Simulation summary

r2SCAN meta-GGA gives Sc2InAlN4 [Pm] (uniaxially strained by +2% along [010], zero transverse strain) (remark: without LO-TO splitting) a highest zone-center phonon frequency of 659 cm⁻¹.

RPA@PBEsol predicts that AgNi [Pm-3m] (remark: doubtful: it includes the strain energy of another functional's geometry) has a formation energy of 0.32 eV per atom.

r2SCAN meta-GGA predicts that ScGaBi2S6 [Pm] has a lowest optical phonon at the zone centre (negative if imaginary) of 37.46 cm⁻¹, a mean electronic relative permittivity of 8.396 and a long-wavelength refractive index (mean over directions) of 2.898.

DFT-LDA predicts that molybdenum(IV) telluride [P-6m2] has a volume of 26.8 Å³ per atom. In the lab, MoTe2 (P63/mmc) shows a volume of 24.96 Å³/atom (diffraction).

r2SCAN+D3(BJ) predicts that CsRbSn2O3 [R-3m] (-2.4% biaxial strain in (10-10), no Poisson relaxation) has an energy relative to the unstrained cell of 6.320 meV/atom and a mean in-plane stress, positive in tension of -1.833 GPa.

GAM predicts that In4AlN3Sb2 [Cm] (remark: doubtful: it includes the strain energy of another functional's geometry) has a formation energy of 0.34 eV per atom.

DFT (PBEsol) predicts that FeNi7 [Fm-3m] has a density of states within about 0.2 eV of the Fermi level of 1.209 states/eV per atom, a spin polarisation near the Fermi level of -74.98 %, a shear modulus (Hill average) of 110.1 GPa, a Young's modulus (Hill average) of 284.6 GPa, an elastic constant C11 of 318.8 GPa and an elastic constant C12 of 184.4 GPa.

DFT-LDA gives CoPt2Si6 [P-3m1] (remark: doubtful: it includes the strain energy of another functional's geometry) a formation energy of -0.53 eV per atom.

DFT-LDA predicts that WPdPt [Cmcm] has a volume of 14.5 Å³ per atom.

DFT (PBEsol) predicts that Sn2SiGe2 [R3m] (8 GPa) has a volume of 23.9 Å³ per atom.

HSE06+D3 predicts that Cl3F [Cmc21] (6 GPa) has a lattice constant a of 5.929 Å, a lattice constant b of 7.537 Å, a lattice constant c of 6.790 Å, a density of 2.744 g/cm³, a mean distance to the nearest neighbour of 1.828 Å and a shortest distance from Cl to its first shell of neighbours of 1.690 Å.

r2SCAN-L predicts that NiAs-type aluminium arsenide (+2.4% biaxial strain parallel to (0001)) has a density of states within about 0.2 eV of the Fermi level of 0.144 states/eV per atom, an energy relative to the unstrained cell of 10.55 meV/atom and a mean in-plane stress, positive in tension of 4.151 GPa.